DFT results

MgCu2SiSe4 in Pmn2_1, W(Si), 12.5% W
functional: DFT-HSE06
calculated largest spacing between adjacent energy levels near the Fermi level: 1.570 eV
calculated energy separation between the highest filled and lowest empty states: 1.570 eV
M_tot per cell: 2 Bohr magnetons
largest single-site spin moment (m_max): 1.299 Bohr magnetons

Sn2TiO4 in P42/mbc
functional: DFT-HSE06
calculated largest spacing between adjacent energy levels near the Fermi level: 2.057 eV
calculated energy separation between the highest filled and lowest empty states: 2.057 eV
observed: band gap 1.5 eV (powder, surface photovoltage spectroscopy)

CaHfO3 in Imma, v(O)× (3-fold site), 30-atom cell
functional: DFT-HSE06
calculated largest spacing between adjacent energy levels near the Fermi level: 3.380 eV
calculated energy separation between the highest filled and lowest empty states: 1.583 eV

Mg6ZnO7 in I4/mmm, Ag substituting for Mg (site 3 of 3), 16.7% Ag
functional: DFT-HSE06
calculated largest spacing between adjacent energy levels near the Fermi level: 0.347 eV
calculated energy separation between the highest filled and lowest empty states: 0.000 eV